r²SCAN+D3(BJ) run on rhombohedral AsAt3 (R-3), pressurized to 1.5 GPa finished: lowest q = 0 optical phonon frequency ν_opt (minus sign if imaginary) = 36.55 cm^-1
LDA run on MgIn2Se4 (R-3m) finished: lowest q = 0 optical phonon frequency ν_opt (minus sign if imaginary) = 26.89 cm^-1
PBEsol run on GeSi4C4Sn (P3m1) finished: lowest q = 0 optical phonon frequency ν_opt (minus sign if imaginary) = 41.48 cm^-1
PBEsol run on tetragonal NiZnAs (P4/nmm) finished: lowest q = 0 optical phonon frequency ν_opt (minus sign if imaginary) = 95.26 cm^-1, 300 K lattice-scattering resistivity in the basal plane = 21.75 micro-ohm cm, c-axis electron-phonon resistivity at 300 K = 19.05 micro-ohm cm, electron-phonon coupling parameter = 0.409, electron MFP at 300 K = 5.807 nm
PET-OMat-S+D3(BJ) (machine-learned potential) run on rhombohedral Sr4Te3 (R-3m), pressurized to 2 GPa finished: lowest q = 0 optical phonon frequency ν_opt (minus sign if imaginary) = 44.56 cm^-1
PET-OMat-S (machine-learned potential) run on orthorhombic Ba3SSe2 (Immm) finished: lowest q = 0 optical phonon frequency ν_opt (minus sign if imaginary) = 64.36 cm^-1, average lattice thermal conductivity at 300 K = 3.705 W/(m K), mean phonon thermal conductivity κph at 300 K, excluding phonon-isotope scattering = 3.731 W/(m K)
rVV10 run on cubic selenium hexafluoride (Im-3m), pressurized to 8 GPa finished: lowest q = 0 optical phonon frequency ν_opt (minus sign if imaginary) = -122.2 cm^-1
r²SCAN run on Cs4SiGeS6 (Cm) finished: lowest q = 0 optical phonon frequency ν_opt (minus sign if imaginary) = 28.19 cm^-1
PBEsol run on orthorhombic ordered Cd0.5Hg0.5Te (Pmm2) finished: lowest q = 0 optical phonon frequency ν_opt (minus sign if imaginary) = 20.26 cm^-1
HSE06 run on orthorhombic Sc3TiN4 (Cmmm) finished: lowest q = 0 optical phonon frequency ν_opt (minus sign if imaginary) = 199.4 cm^-1
LDA run on cubic Ca3MgO (Pm-3m) finished: lowest q = 0 optical phonon frequency ν_opt (minus sign if imaginary) = 155.5 cm^-1
PBEsol run on alpha-germanium(IV) nitride finished: lowest q = 0 optical phonon frequency ν_opt (minus sign if imaginary) = 111.4 cm^-1, mean clamped-ion dielectric constant = 5.191, isotropically averaged refractive index n(λ → ∞) = 2.279, birefringence (ne − no) = -0.011 [expt.: Ge3N4 (Fd-3m): refractive index 2.4 (Brillouin scattering combined with laser ultrasonics)]
HSE06+D3 run on HOF (P212121), at 4 GPa finished: lowest q = 0 optical phonon frequency ν_opt (minus sign if imaginary) = 93.97 cm^-1
r²SCAN run on Mg2Zn2S3Se (P3m1), +2% uniaxial strain along [11-20], other dimensions held finished: lowest q = 0 optical phonon frequency ν_opt (minus sign if imaginary) = 44.19 cm^-1, mean clamped-ion dielectric constant = 4.736, isotropically averaged refractive index n(λ → ∞) = 2.176
PET-MAD-S 1.6+D3(BJ) (machine-learned potential) run on Ba4SSe3 (Pmmm) finished: lowest q = 0 optical phonon frequency ν_opt (minus sign if imaginary) = 57.86 cm^-1, average lattice thermal conductivity at 300 K = 6.018 W/(m K), mean phonon thermal conductivity κph at 300 K, excluding phonon-isotope scattering = 6.086 W/(m K)
PBEsol run on tetragonal MgPtAl5 (P4/mmm) finished: lowest q = 0 optical phonon frequency ν_opt (minus sign if imaginary) = 126.7 cm^-1